DFT (LDA) predicts that the (100) CaAlSiN₃ surface (P2₁) (14.7 Å film) has an electron affinity (EA) of 1.28 eV.
rVV10 gives P substituting for Se (site 3 of 5) in InGa7Te3Se5 (P3m1) (1 in 15) (remark: doubtful) a net magnetic moment of the simulation cell (spin only) of 0.124 μ_B and a largest atomic spin magnetic moment of 0.029 μ_B.
r2SCAN+D3(BJ) predicts that the neutral point defect Caᵢ in CaZnAsH (R3̄m) (56-atom cell, from the pure elements) has an energy of formation of 2.41 eV.
r2SCAN+SOC predicts that the neutral point defect Vac_{Si} in Ta₂VC₂Si (I4mm) (30-atom cell) has a density of electronic states g(E) within roughly 0.4 eV on either side of the Fermi level of 0.368 states/eV per atom.
DFT-PBEsol gives the point defect Gd_{Mo} in α-MoB₂ (1 in 8) a unit-cell parameter a of 3.046 Å, a c of 3.331 Å, an avg. dopant–NN distance (12 neighbors) of 2.469 Å and a lattice volume change on a per-atom basis of 3.475 %.
DFT-r2SCAN gives the point defect Ni_{Ca} in CaF₂ (Fm3̄m) (1 in 8) a net magnetic moment of the simulation cell (spin only) of 2 μ_B and a largest atomic spin magnetic moment of 1.789 μ_B.
SOGGA gives the point defect W_{Ti} in D022 TiAl₃ (1 in 9) a substitution energy of 0.82 eV.
MACE-MPA-0+D3(BJ) (machine-learned potential) predicts that a neutral Zn vacancy (site 5 of 6) in Zn6S4SeTe (Cm) (36-atom cell, from the pure elements) has an energy of formation of 2.46 eV.
DFT-PBEsol predicts that Y₂Ge₃ (Immm) has a unit-cell parameter a of 4.011 Å, a unit-cell parameter b of 6.315 Å and a c of 8.318 Å.
rVV10 predicts that a sheet of In₂SiS₃ (P1̄) (1 layer) has a ⟨d_NN⟩ of 2.397 Å, a thickness between the outermost atoms of 4.235 Å, a unit-cell parameter a of 6.437 Å and a unit-cell parameter b of 8.304 Å.
DFT-PBEsol gives NbCrP (P6̄2m) a transverse sound velocity v_t of the polycrystalline aggregate of 3.897 km s⁻¹ and a Debye temperature from elastic wave velocities of 550.8 K.
DFT-r2SCAN predicts that Sr₆As₂PAt₃ (C2/m) has a calculated bandgap of 1.95 eV.
DFT-r2SCAN predicts that N substituting for O in CeZnPO (R-3m) (1 in 8) has a density of electronic states g(E) within roughly 0.4 eV on either side of the Fermi level of 0.401 states/eV per atom, a degree of spin polarisation around E_F of 95.79 %, a net magnetic moment of the simulation cell (spin only) of 7 μ_B and a largest atomic spin magnetic moment of 0.872 μ_B.
PET-OMAD-S (machine-learned potential) gives Mo₂Sn₂Se₇S (Pm) (remark: doubtful: it includes the strain energy of another functional's geometry) an energy of mixing ΔE_mix (reference states: MoSnS₄ and MoSnSe₄, both in space group Pmmn) of 1.739 meV per atom.
DFT-HSE06 predicts that Sc₂Ge₂Te₅ (Cm) has a calculated minimum direct energy gap of 1.526 eV.
BEEF-vdW gives the (100) Ta₄MoC₄ surface (I4/m) (13.8 Å film) a work function φ of 3.90 eV.
SOGGA gives the (010) surface of Y6AuSe5 (C2/m) (18.2 Å film) a work function φ of 2.85 eV.
DFT-HSE06 gives the (112̄0) EuCdPb surface (P6₃mc) (7.5 Å film) a density of electronic states g(E) within roughly 0.2 eV on either side of the Fermi level of 0.257 states/eV per atom, a degree of spin polarisation around E_F of 9.17 % and a largest atomic spin magnetic moment of 7.020 μ_B.
DFT-HSE06 predicts that Fe₄Co₄PtNi (Amm2) has a total magnetic moment per atom of 2.09 μB/atom.
SCAN predicts that ScPtGa (P6̄2m) (remark: doubtful: it includes the strain energy of another functional's geometry) has a formation energy per atom of -1.30 eV per atom.
r2SCAN+D3(BJ)-ATM gives ScHfTaO₆ (P4₂nm) an atomic volume of 12.0 Å³/atom.
PET-OMat-S (machine-learned potential) gives Ga₄Bi₃SbS₈ (R3̄m) a Debye temperature from elastic wave velocities of 228.8 K.
v2-sregTM gives NpB12 (Fm-3m) a total magnetic moment per atom of 0.27 μB/atom.
PBEsol+SOC gives TiNbFe₄ (P3̄m1) (remark: doubtful) a total magnetic moment per atom of 0.20 μB/atom.
HISS gives the point defect Sb_{Fe} in Fe₂O₃ (R3̄c) (1 in 16) a net magnetic moment of the simulation cell (spin only) of 73 μ_B and a largest atomic spin magnetic moment of 4.235 μ_B.
DFT-r2SCAN predicts that Ca substituting for Cu in Cu2CdGeTe4 (I-42m) (1 in 8) has a substitution energy of -1.71 eV.
PET-OMAD-S (machine-learned potential) predicts that Zr4NbC5 (R-3m) has a c44 of 179.7 GPa and a ν_H of 0.226.
BEEF-vdW gives the (110) Mo₅Ag surface (C2/m) (7.7 Å film) a density of electronic states g(E) within roughly 0.2 eV on either side of the Fermi level of 0.876 states/eV per atom.
r2SCAN+rVV10 predicts that the point defect Lu_{Nb} in wolframite InNbO₄ (25% Lu) has a net magnetic moment of the simulation cell (spin only) of 2 μ_B and a largest atomic spin magnetic moment of 0.679 μ_B.
vdW-DF-cx predicts that the point defect In_{Zn} in ZnCdTe₂ (R3m) (1 in 7) (remark: doubtful: it includes the strain energy of another functional's geometry) has a substitution energy of 0.51 eV.
DFT-PBEsol predicts that Bf-TiB has an atomic volume of 10.4 Å³/atom. Measurements on TiB (Pnma) find a volume of 10.67 Å³/atom (diffraction).
r2SCAN+rVV10 gives a sheet of HgVO₃ (P1̄) (2 layers) an electron affinity (EA) of 5.55 eV.